According to DFT (PBEsol), zinc silicon nitride (ZnSiN2) (space group R3m, no. 160) (+1.6% (0001) biaxial strain) has a lowest Γ-point phonon frequency excluding acoustic modes (imaginary reported as negative) of 158.0 cm⁻¹. At the vdW-DF level, tausonite (strontium titanate) (under uniaxial strain of -1% in the [001] direction) shows a lowest Γ-point phonon frequency excluding acoustic modes (imaginary reported as negative) of -182.6 cm⁻¹. According to DFT (PBEsol), Ba2RuTiO6 (space group P4/mmm) has a lowest Γ-point phonon frequency excluding acoustic modes (imaginary reported as negative) of 66.13 cm⁻¹. At the PET-OMAD-S (machine-learned potential) level, AlGa3In2P6 (space group Cm, no. 8) shows a lowest Γ-point phonon frequency excluding acoustic modes (imaginary reported as negative) of -81.39 cm⁻¹. According to r2SCAN+D3(BJ)-ATM, ordered W0.25Mo0.75S2 (space group Cm, no. 8) has a lowest Γ-point phonon frequency excluding acoustic modes (imaginary reported as negative) of 27.38 cm⁻¹. According to CHGNet 0.3.0 (machine-learned potential), a 2D sheet of platinum disulfide (PtS2) has a lowest Γ-point phonon frequency excluding acoustic modes (imaginary reported as negative) of 209.8 cm⁻¹. At the DFT (PBEsol) level, RuLaSi (space group P4/nmm, no. 129) (-4.5% (001) biaxial strain) shows a lowest Γ-point phonon frequency excluding acoustic modes (imaginary reported as negative) of 98.64 cm⁻¹. In experiments on unstrained Tl2SiF6 (Fm-3m), the refractive index is 1.546 (powder, at 589 nm, grain immersion in white light). According to DFT (PBEsol), thallium hexafluorosilicate (Tl2SiF6) (space group Fm-3m, no. 225) ((111) in-plane biaxial strain of -3%, no out-of-plane cell relaxation) has a lowest Γ-point phonon frequency excluding acoustic modes (imaginary reported as negative) of 49.62 cm⁻¹, a direction-averaged optical dielectric constant of 2.772, a mean long-wavelength refractive index of 1.665 and a birefringence Δn (ne − no) of -0.001. At the DFT (PBE) level, diplatinum silicide (Pt2Si) (space group Fm-3m, no. 225) shows a lowest Γ-point phonon frequency excluding acoustic modes (imaginary reported as negative) of 154.1 cm⁻¹. According to DFT (PBEsol), ZnCo (space group P-6m2, no. 187) (+0.75% (0001) biaxial strain) has a lowest Γ-point phonon frequency excluding acoustic modes (imaginary reported as negative) of 135.8 cm⁻¹. According to rev-vdW-DF2, PbGeO2 (space group P4/nmm, no. 129) has a lowest Γ-point phonon frequency excluding acoustic modes (imaginary reported as negative) of -112.0 cm⁻¹. According to DFT (PBE), NiCoF4 (space group Cmmm, no. 65) has a lowest Γ-point phonon frequency excluding acoustic modes (imaginary reported as negative) of 80.37 cm⁻¹. At the DFT-LDA level, hexagonal GST-147 (space group P-3m1, no. 164) (-2.4% (0001) biaxial strain) shows a lowest Γ-point phonon frequency excluding acoustic modes (imaginary reported as negative) of 20.38 cm⁻¹. At the rigid-ion Morse (force field) level, rock-salt zinc oxide ((001) in-plane biaxial strain of +1%, no out-of-plane cell relaxation) shows a lowest Γ-point phonon frequency excluding acoustic modes (imaginary reported as negative) of 293.4 cm⁻¹. According to r2SCAN meta-GGA, In2O3 (space group P-4m2) has a lowest Γ-point phonon frequency excluding acoustic modes (imaginary reported as negative) of -105.3 cm⁻¹. According to PET-OMat-S (machine-learned potential), AlAuCu2 (space group Fm-3m, no. 225) (under an applied pressure of 7.5 GPa) has a lowest Γ-point phonon frequency excluding acoustic modes (imaginary reported as negative) of 166.1 cm⁻¹.